{"formula": "CaSrNI", "sg": "No. 186", "case": "substitutional tellurium impurity at the iodine site, 1 in 8", "xc": "HSE06", "calculated gap between the highest occupied and lowest unoccupied levels [eV]": 0.000}
{"formula": "Mo3Ta2", "sg": "No. 166", "case": "neutral vacant molybdenum site (next to 4 Mo and 4 Ta), 35-atom cell", "xc": "r²SCAN+SOC", "DOS within ~0.4 eV of EF [states/eV per atom]": 0.592}
{"formula": "Co2RhSc3Ge3 (010)", "sg": "No. 38", "case": "5.5 Å film", "xc": "r²SCAN+rVV10", "remark": "doubtful: the cells may be in different spin or electronic states, so their differences needn't come from the stated change", "surface formation energy [J/m2]": 2.19}
{"formula": "Sc6ReO12", "sg": "R-3", "case": "(10-11) surface, 11.7 Å film", "xc": "HSE06", "CBM depth below vacuum [eV]": 4.05}
{"formula": "TaNbWMo", "sg": "Cmm2", "case": "neutral Nb-on-Mo antisite, 36-atom cell, from the pure elements", "xc": "r2SCAN", "defect formation energy [eV]": 0.14}
{"formula": "CoPt2", "sg": "P-62m", "case": "(10-10) surface, 6.3 Å film", "xc": "PBEsol", "average nearest-neighbour interatomic distance [Å]": 2.557, "slab thickness d between the centres of the outermost atoms [Å]": 4.511, "shortest interatomic distance d_min [Å]": 2.484}
{"formula": "HfFeRhIn", "sg": "F-43m", "case": "neutral Hf-on-In antisite, 32-atom cell, from the pure elements", "xc": "HSE06", "remark": "doubtful: it includes the strain energy of another functional's geometry", "defect formation energy [eV]": 0.18}
{"formula": "VSbO5", "sg": "C2/c", "case": "neutral Cu interstitial, 28-atom cell, from the pure elements", "xc": "HSE06", "remark": "doubtful: it includes the strain energy of another functional's geometry", "defect formation energy [eV]": 0.83}
{"formula": "NiRhSrSb2 (100)", "sg": "No. 129", "case": "8.9 Å film", "xc": "r2SCAN", "WF [eV]": 3.87}
{"formula": "CsBr", "case": "thin (10-10)-oriented layer, about 13 Å thick, with Tl for the outermost Cs", "xc": "HSEsol", "calculated energy gap [eV]": 4.31}
{"formula": "Mg3Ga2Al", "case": "(010) film, about 7 Å thick ({001} on the underlying tetragonal axes), with Ag for the outermost Mg", "xc": "HSE06", "remark": "doubtful", "WF [eV]": 4.30}
{"formula": "Al4Ir3Ru3Ti2", "sg": "No. 44", "xc": "HSEsol", "DOS within ~0.4 eV of EF [states/eV per atom]": 0.177}
{"formula": "ZnCu2Zr (110)", "sg": "No. 225", "case": "10.8 Å film", "xc": "HSE12s", "remark": "doubtful: it includes the strain energy of another functional's geometry", "surface formation energy [J/m2]": 1.79}
{"formula": "TaAu3Se4", "sg": "No. 215", "case": "neutral vacant tantalum site, 32-atom cell, from the pure elements", "xc": "r2SCAN", "defect formation energy [eV]": 4.55}
{"formula": "Ag3Au2", "case": "thin (0001)-oriented layer, about 12 Å thick ({111} on the underlying cubic axes), with Pd for the outermost Ag", "xc": "PBEsol", "remark": "doubtful", "WF [eV]": 5.34}
{"formula": "Zn2NiCo", "sg": "No. 225", "xc": "PET-OMat-S (machine-learned potential)", "polycrystalline P-wave velocity [km s⁻¹]": 5.304, "transverse wave speed cT in a polycrystalline solid [km s⁻¹]": 2.791, "Debye temperature ΘD from the average sound velocity [K]": 406.7}
{"formula": "Cu2RhTa", "sg": "No. 119", "case": "neutral vacant tantalum site, 36-atom cell", "xc": "vdW-DF3-opt2", "DOS within ~0.4 eV of EF [states/eV per atom]": 0.456}
{"formula": "Hg2Al10NbTaTi2", "sg": "No. 25", "case": "far pair", "xc": "mBEEF", "DOS within ~0.4 eV of EF [states/eV per atom]": 0.488}
{"formula": "NiPtF2", "sg": "No. 166", "xc": "PBEsol", "wavenumber of the lowest-lying optical phonon at the Brillouin zone centre (negative if imaginary) [cm⁻¹]": 25.05}
{"formula": "Ni2UGe2", "sg": "No. 139", "xc": "PBEsol", "a-axis length [Å]": 4.006, "c-axis length [Å]": 9.594, "experiment": "a = 4.106, c = 9.464 Å (diffraction)"}
{"formula": "MgNaRbO2", "case": "thin (001)-oriented layer, about 9 Å thick (on the ordered crystal's own axes), with Cs for the outermost Rb", "xc": "rVV10", "calculated smallest direct gap [eV]": 1.361}
{"formula": "CdMg3O4", "sg": "No. 65", "case": "substitutional gallium impurity at the cadmium site, 1 in 4", "xc": "PBEsol", "ΔE_sub [eV]": 0.08}
{"formula": "2H-TaS2", "case": "substitutional magnesium impurity at the tantalum site, 1 in 8", "xc": "r²SCAN+D3(BJ)", "remark": "doubtful: the cells may differ in a second way, such as a distortion that only some of them made, so their differences needn't come from the stated change", "DOS within ~0.4 eV of EF [states/eV per atom]": 0.504}
{"formula": "TiRb2Cl4Br2", "sg": "No. 139", "case": "substitutional selenium impurity at the chlorine site, 1 in 16", "xc": "r2SCAN", "calculated largest energy gap near the Fermi level [eV]": 1.014, "calculated gap between the highest occupied and lowest unoccupied levels [eV]": 1.014}